With GGA-PBEsol, we obtain for Zn2Hf2SO5 in P1 an electron effective mass m* of 0.35 m_0. With PET-OMat-S (machine-learned potential), we obtain for Zr3CuAu5Al3 in Imm2 an E_f of -0.52 eV per atom. With r2SCAN+D3(BJ), we obtain for N₂O in Pnma, no. 62 (pressure: 4 GPa) a lowest optical-branch frequency at the BZ center (negative for an imaginary mode) of 41.74 cm⁻¹. Calculations on BaAg₂SnS₂Se₂ in C2, no. 5 (+1% biaxial strain parallel to (001)) with PET-OMat-S+D3(BJ) (machine-learned potential) yield an E(ε) − E(0) of 0.769 meV per atom and a mean in-plane stress (negative in compression) of 0.464 GPa. With BLYP, we obtain for Mg₃Ta₂O₈ in R-3m, no. 166 (remark: doubtful) a harmonic average of the effective mass of holes over crystal directions of 2.534 m_0. With GGA-PBEsol, we obtain for Ir₆SiGe in I-42m, no. 121 a theoretical band-gap energy of 0.00 eV. Calculations on Rb2NaHgF6 in Fm-3m with optPBE-vdW (remark: doubtful: the average over energy may be far from the value at the Fermi level itself, and can even change the other way) yield a density of states within about 0.2 eV of the Fermi energy of 0.847 states/eV per atom. With HSE, we obtain for LaAu5F8 in I-4m2 (on the lattice of LaAg5F8) a lowest optical-branch frequency at the BZ center (negative for an imaginary mode) of -149.9 cm⁻¹. Calculations on GaNbO₄ in C2/m, no. 12 (+1.5% biaxial strain parallel to (001)) with WC yield a theoretical band-gap energy of 3.56 eV. With WC, we obtain for tetragonal rutile SnO₂ (+1.5% biaxial strain parallel to (100)) a cell volume per atom of 12.2 Å³/atom. Experimentally, unstrained SnO2 (P42/mnm) has a volume of 11.91 Å³/atom (diffraction). Calculations on TiN (-2% biaxial strain parallel to (111)) with MEAM (force field) yield a lowest optical-branch frequency at the BZ center (negative for an imaginary mode) of 564.0 cm⁻¹. Calculations on K₂FeGeTe₄ in I-42m, no. 121 (-0.5% [001] uniaxial strain) with r²SCAN yield a theoretical band-gap energy of 0.17 eV. Calculations on TaRuP in F-43m, no. 216 with GGA-PBEsol yield a harmonic average of the effective mass of holes over crystal directions of 0.626 m_0, a GH of 71.37 GPa, an E_Hill of 193.6 GPa, a single-crystal elastic constant C11 of 291.8 GPa and a single-crystal elastic constant C12 of 191.6 GPa. With rVV10, we obtain for InAl₂GaTeSe₃ in Cm, no. 8 an electron effective mass m* of 0.13 m_0. Calculations on TaAu₅ in P4/mmm, no. 123 with WC yield a density of states within about 0.2 eV of the Fermi energy of 0.460 states/eV per atom. With r²SCAN, we obtain for LiAg2Al in Fm-3m a density of states within about 0.2 eV of the Fermi energy of 0.259 states/eV per atom, an average band velocity magnitude at EF of 12.76 10⁵ m/s, an unscreened plasma energy averaged over polarisation directions of 8.556 eV and an orientation-averaged ρλ product of 8.762 10⁻¹⁶ Ω m². Calculations on In₄AsSb₃ in Pmm2, no. 25 (-2% biaxial strain parallel to (001)) with r²SCAN yield a lowest optical-branch frequency at the BZ center (negative for an imaginary mode) of 37.55 cm⁻¹. With r²SCAN, we obtain for delafossite YCuO₂ in R-3m, no. 166 (+2% strain along the [11-20] axis, no transverse cell relaxation) an average nearest-neighbor distance of 1.932 Å, a shortest Y nearest-neighbour distance of 2.287 Å and a maximum first-shell bond length around yttrium of 2.304 Å. With optB88-vdW, we obtain for Ag₂Pt₃Zn in P4/mmm, no. 123 a density of states within about 0.2 eV of the Fermi energy of 0.428 states/eV per atom. Calculations on AuGaSeTe in Cc, no. 9 with HISS yield an electron effective mass m* of 0.08 m_0. With GGA-PBEsol, we obtain for AgZr₆Sn in P-6m2, no. 187 an E_f of -0.22 eV per atom. Calculations on Sn₂GeSi₅ in P-42m, no. 111 (+1.5% [110] uniaxial strain) with PET-MAD-S 1.6 (machine-learned potential) yield an E(ε) − E(0) of 1.606 meV per atom and an applied uniaxial stress (σ > 0 for tension) of 1.478 GPa. With BLYP, we obtain for Ta2Ru in I4/mmm an E_f of -0.28 eV per atom. With GGA-PBEsol, we obtain for Rh₂CuAl₃ in P4/mmm, no. 123 a cell volume per atom of 13.1 Å³/atom.